PET-MAD, on structures that it relaxed and DFT didn't gives ScZr$_{6}$N$_{8}$(100) [Fm$\bar{3}$m] (remark: on the ScZr2N4 side of (100), O next to Zr, H to N) a co-adsorption energy of neighbouring H$_{2}$O fragments from a machine-learning interatomic potential at its own optimised geometries of -2.33 eV.
r2SCAN+rVV10 gives Li$_{3}$Pb [Fm$\bar{3}$m] a V/N of 18 A^3/atom. Experimentally, Li3Pb (Fm-3m) has a volume of 18.69 Å³/atom (diffraction).
r2SCAN+rVV10 gives Ca(OH)Cl [P63mc] a magnetization M of 0.0 μ_B/atom.
r2SCAN+rVV10 gives a neutral Te vacancy defect (v$_\text{Te}$) in ordered Cd$_{0.8}$Zn$_{0.2}$Te [R3m] a total magnetic moment difference (cell with one vacancy minus perfect cell) of 0.00 μ_B.
r2SCAN+U predicts that inverse trirutile Cr$_{2}$TeO$_{6}$ has a maximum magnetic moment on an individual atom of 2.40 μ_B, a saturation magnetic polarisation J$_{s}$ of 0.00 T and a ferromagnetic stabilization energy relative to the lowest competing magnetic order of -25 meV per magnetic atom. Experiment gives Cr2TeO6 (P42/mnm) an ordered moment of 2.45 μB (for Cr, at 4.2 K, by neutron diffraction).
DFT (r2SCAN) gives Dy$_{3}$Hg$_{5}$In [P6$_{3}$/mcm] (remark: 4f moments left out) a magnetization M of 0.0 μ_B/atom.
DFT (r2SCAN) gives SrMg$_{2}$Pd [Cmcm] a ΔH$_{f}$ of -0.4 eV atom⁻¹.
r2SCAN+rVV10 gives In$_{2}$GaAs$_{3}$ [I$\bar{4}$m2] a surface energy γ of the lowest-energy face in its most stable termination of 0.71 J/m2.
DFT (r2SCAN) predicts that antiperovskite Co$_{3}$PdN(310) has a vacuum work function of 4.4 eV.
r2SCAN+U predicts that Ca$_{3}$Ru$_{2}$O$_{7}$ [Cmc2$_{1}$] has a crystal density of 4.91 g/cm³ and an energy relative to competing phases of -3 meV/atom.
DFT (r2SCAN) gives Y$_{3}$GeN [Cmcm] a B$_{0}$ of 94 GPa.
a learned potential, on slabs that it relaxed and DFT didn't gives Cs$_{2}$CoO$_{3}$ [Cmce] a weighted surface energy ⟨γ⟩ from the Wulff construction (slabs optimised with an ML potential, not with DFT) of 0.29 J/m2, an area fraction of the dominant facet family in the Wulff shape (MLIP-relaxed slabs, no DFT relaxation) of 42 %, a flatness of the Wulff construction from slabs optimized with a machine-learned interatomic potential and not with DFT of 1.42, a Wulff shape elongation (MLIP-relaxed slabs, no DFT relaxation) of 1.27 and a Wulff shape sphericity (MLIP-relaxed slabs, no DFT relaxation) of 0.84.
hybrid DFT (HSE06) predicts that ordered Mg$_{0.4}$Cd$_{0.6}$Te$_{0.2}$S$_{0.8}$ [I$\bar{4}$m2] has a calculated min. direct gap of 1.91 eV and a calculated band gap including spin-orbit coupling of 1.68 eV.
DFT (r2SCAN) predicts that Y$_{4}$C$_{5}$ [P2/m] (ISPIN = 1) has a V/N of 16 A^3/atom.
DFT (r2SCAN) gives NaGaSiO$_{4}$ [P6$_{3}$] a V/N of 13 A^3/atom.
DFT (r2SCAN) gives Cu2HgSnSe2S2 [C2] a ΔH$_{f}$ of -0.4 eV atom⁻¹.